Calculated properties

With DFT (PBE), we obtain for rhombohedral Ge5Si4Zr [R3m] a density of 4.025 g/cm³, a mean distance to the nearest neighbour of 2.448 Å, a lattice constant a of 3.986 Å, a lattice constant c of 50.98 Å and a mean distance from the Zr site to its 4 nearest neighbours of 2.652 Å.
Calculations on orthorhombic Ag3Cd2Eu [Cmmm] with DFT (PBEsol) yield a density of 9.011 g/cm³, a mean distance to the nearest neighbour of 2.888 Å, a lattice constant a of 5.718 Å, a lattice constant b of 9.681 Å, a lattice constant c of 4.663 Å and a mean distance from the Cd site to its 8 nearest neighbours of 2.848 Å.
Measurements on HgTe (zincblende, F-43m) find a density of 8.12 g/cm³ (300 K). Calculations on HgTe [Pm-3m] with DFT (PBE) yield a density of 9.874 g/cm³, a mean distance to the nearest neighbour of 3.297 Å, a lattice constant a of 3.807 Å and a mean distance from the Hg site to its 8 nearest neighbours of 3.297 Å.
Calculations on Heusler CuRh2Sn [Fm-3m] (biaxial ε∥ = +1.2%, (001) plane) with DFT (PBE) yield a density of 10.64 g/cm³, a mean distance to the nearest neighbour of 2.700 Å, a shortest distance from Rh to its first shell of neighbours of 2.700 Å, a longest distance from Rh to its first shell of neighbours of 2.700 Å and a strain normal to the (001) plane of -1.584 %.
With DFT (PBEsol), we obtain for trigonal CNbP2Ti2 [P3m1] a density of 5.365 g/cm³, a mean distance to the nearest neighbour of 2.323 Å, a lattice constant a of 3.288 Å, a lattice constant c of 8.679 Å and a mean distance from the P site to its 6 nearest neighbours of 2.486 Å.
With DFT (PBE), we obtain for hexagonal GaSbZn6 [P-6m2] a density of 6.655 g/cm³, a mean distance to the nearest neighbour of 2.750 Å, a lattice constant a of 6.348 Å, a lattice constant c of 4.174 Å and a mean distance from the Zn site to its 12 nearest neighbours of 2.969 Å.
With DFT (r2SCAN), we obtain for monoclinic InLu3O6 [Pm] a density of 8.690 g/cm³, a mean distance to the nearest neighbour of 2.146 Å, a lattice constant a of 6.218 Å, a lattice constant b of 3.604 Å, a lattice constant c of 6.606 Å and a β of the conventional cell of 108.3 °.
With DFT (PBEsol), we obtain for orthorhombic CHfSiSn [Pmm2] a density of 7.827 g/cm³, a mean distance to the nearest neighbour of 2.163 Å, a lattice constant a of 3.025 Å, a lattice constant b of 3.199 Å, a lattice constant c of 7.395 Å and a mean distance from the Hf site to its 2 nearest neighbours of 2.783 Å.
With DFT (LDA), we obtain for tetragonal HfO6RuSr2 [P4/mbm] a density of 7.479 g/cm³, a mean distance to the nearest neighbour of 2.095 Å, a lattice constant a of 5.512 Å and a lattice constant c of 8.049 Å.
When As2CuY (P4/nmm) is measured, a = 3.888, c = 9.881 Å (293 K, diffraction). With DFT (PBE), we obtain for tetragonal As2CuY [P4/nmm] a density of 6.636 g/cm³, a mean distance to the nearest neighbour of 2.685 Å, a lattice constant a of 3.910 Å, a lattice constant c of 9.895 Å and a mean distance from the Y site to its 12 nearest neighbours of 3.085 Å.
Calculations on trigonal Ga3InP4 [P3m1] with DFT (r2SCAN) yield a density of 4.310 g/cm³, a mean distance to the nearest neighbour of 2.384 Å, a lattice constant a of 3.919 Å, a lattice constant c of 12.97 Å and a mean distance from the P site to its 4 nearest neighbours of 2.412 Å.
With DFT (PBE), we obtain for cubic C4HfZr3 [P-43m] a density of 6.357 g/cm³, a mean distance to the nearest neighbour of 2.193 Å, a lattice constant a of 5.074 Å and a mean distance from the Zr site to its 4 nearest neighbours of 2.200 Å.